DFT results

When MgZn₂O₃ in Cm, monoclinic (ε_biax = -1.5% in the (001) plane) is calculated with rigid-ion Morse (force field), the volume is 12 Å³/atom.

We ran PET-OMAD-S (machine-learned potential) on Zn₄SeTe₃ in P4̄m2, tetragonal and found that its volume is 27 Å³/atom.

When WAl in P4/mmm, tetragonal is calculated with GGA-PBEsol, the volume is 15 Å³/atom.

When GeSiC2 in P3m1 (+1.2% biaxial strain in the (11-20) plane) is calculated with GFN1-xTB (tight binding), the volume is 12 Å³/atom.

We ran GGA-PBEsol on rock-salt SnTe and found that its volume is 31 Å³/atom. Measurements on SnTe (Fm-3m) find a volume of 31.11 Å³/atom (diffraction).

When Ba₂SrSn₃O₉ in P4/mmm, tetragonal is calculated with MACE-MPA-0 (machine-learned potential), the volume is 14 Å³/atom.

We ran GGA-PBEsol on InAl₃AsBi₃ in Cm, monoclinic and found that its volume is 31 Å³/atom.

When hexagonal MoP (-3% axial strain in the [112̄0] direction) is calculated with r²SCAN, the volume is 14 Å³/atom. Experiment gives unstrained MoP (P-6m2) a volume of 14.35 Å³/atom (diffraction).

We ran GFN1-xTB (tight binding) on W₃SnS₃Se₅ in P3m1, trigonal (remark: doubtful: it relaxed to a cell whose proportions differ from the given one's by over 8%) and found that its volume is 18 Å³/atom.

We ran GGA-PBE on Ag₂Pb in P6/mmm, hexagonal and found that its volume is 22 Å³/atom.

When YLuO₃ in P3m1, trigonal is calculated with PET-OMAD-S (machine-learned potential), the volume is 13 Å³/atom.

When 14H-SiC in P3m1 (at 5 GPa) is calculated with CHGNet 0.3.0 (machine-learned potential), the volume is 10 Å³/atom. In experiments on SiC (P3m1) at ambient pressure, the volume is 10.35 Å³/atom (diffraction).

When MgAlLuO₄ in I4mm, tetragonal is calculated with SevenNet-0 (machine-learned potential), the volume is 11 Å³/atom.

We ran PET-OMat-S (machine-learned potential) on PtPdGeSi in Pmn2₁, orthorhombic (+1% axial strain in the [001] direction) and found that its volume is 16 Å³/atom.

We ran PET-OMAD-S (machine-learned potential) on Al6P5As in P3m1 and found that its volume is 21 Å³/atom.

We ran SevenNet-0 (machine-learned potential) on cubic Rb₂SnI₆ and found that its volume is 45 Å³/atom. Experimentally, it has a volume of 43.36 Å³/atom (diffraction).

When α-Ti in P63/mmc (at 2 GPa) is calculated with GGA-PBE, the volume is 17 Å³/atom. In the lab, Ti (P63/mmc) at ambient pressure shows a volume of 17.64 Å³/atom (diffraction).

When Ga₄Al₃PAs₆ in R3m, rhombohedral is calculated with SCAN, the volume is 22 Å³/atom.

We ran WC on A-type La₂O₃ and found that its volume is 16 Å³/atom. In the lab, La2O3 (Ia-3) shows a volume of 18.62 Å³/atom (diffraction).

We ran GFN1-xTB (tight binding) on WNbS₂Se₂ in P3m1, trigonal (ε_biax = +2.4% in the (0001) plane) and found that its volume is 18 Å³/atom.

When PbCdTe₂ in P4/mmm, tetragonal is calculated with GGA-PBEsol, the volume is 30 Å³/atom.

When ScTi₆Mo in P6̄m2, hexagonal is calculated with PET-OMAD-S (machine-learned potential), the volume is 17 Å³/atom.

When CdZn₃S₃Se in Cm, monoclinic (ε_biax = -0.8% in the (001) plane) is calculated with Stillinger-Weber (force field), the volume is 22 Å³/atom.

When Se₂SiO₆ in P2₁/c, monoclinic is calculated with SevenNet-l3i5 (machine-learned potential), the volume is 14 Å³/atom.